compound; symmetry; case; theory; remark; magnetic moment [μB/atom]; experiment
FeCuAl; #129; -; PBEsol; -; 0.62; -
B1 neptunium antimonide; -; -; MS-PBEl; -; 1.96; -
VCo; #221; -; OFR2; -; 0.97; -
In2MnNiO6; #14; (010) facet, 10.6 Å film; r²SCAN+rVV10; -; 0.50; -
V2SnO6; #162; (11-20) facet, 9.7 Å film; LDA; -; 0.10; -
Hf5VAg4; #65; -; PBEsol; -; 0.04; -
VCo3Ga2; #123; (110) facet, 3.8 Å film; AM05; doubtful; 0.24; -
MnFe3Co2; Cmmm; (100) surface, 7.9 Å film; r2SCAN; -; 2.63; -
UPS; #129; -; TM; -; 0.72; saturation moment per atom = 0.3467 μB (5 K, spontaneous moment from easy-axis magnetisation)
Co3PtNi2; -; (001)-oriented film, about 10 Å thick; HSE06; doubtful: the run may have ended in a false, metastable or unconverged electronic or spin state; 1.34; -
Fe4PdPt4; #139; -; r2SCAN; -; 1.66; -
Fe5Si; #164; (11-20) facet, 7.9 Å film; WC; -; 1.81; -
Sc2Mn2Fe3CoC2; #69; -; HSE12; -; 1.50; -
Mg3MnSn2Br18; P-1; -; LAK; -; 0.12; -
YHf4Co5; #123; -; PBEsol; -; 0.00; -
Ba2CuF6; #64; -; PBEsol; -; 0.11; -
ScTiCo2; #225; (110) facet, 6.4 Å film; PBEsol; -; 0.00; -
BaSr2Fe2SnO9; #164; -; r2SCAN; -; 0.53; -
W4Mn3Cr5Ge2Si2; Fmm2; -; HSE06; -; 0.93; -
Cs2VCl4Br2; #139; (100) facet, 11.0 Å film; r2SCAN; -; 0.11; -
MnAuAg; #107; (100) facet, 6.6 Å film; HSEsol; -; 1.56; -
TbCo2B2; #139; -; HISS; not the ground state; 1.21; -
NiCu; C2/m; (001) surface, 17.0 Å film; r2SCAN; -; 0.23; -
K2MnGeF6; R-3; -; HSE06; -; 0.50; -
Fe2CoAl; #216; (110) facet, 6.0 Å film; PBEsol+SOC; -; 1.44; -
Fe3CoB4; #8; -; PBEsol; -; 0.34; -
Cs2RuCl4Br2; #139; -; r2SCAN; -; 0.22; -
NpAu2Ge2; #69; -; r2SCAN; not the ground state; 0.80; -
Co2PtNi; #139; (100) facet, 3.6 Å film; HSE12s; doubtful: the cells may be in different spin or electronic states, so their differences needn't come from the stated change; 1.58; -
Ag2MnCr2S6; #12; (010) facet, 10.2 Å film; HLE16; -; 0.82; -
Co2Cu5; #71; -; r2SCAN; -; 0.54; -
Rh6CoPt2; -; (100)-oriented film, about 11 Å thick (on the ordered crystal's own axes); HISS; -; 0.94; -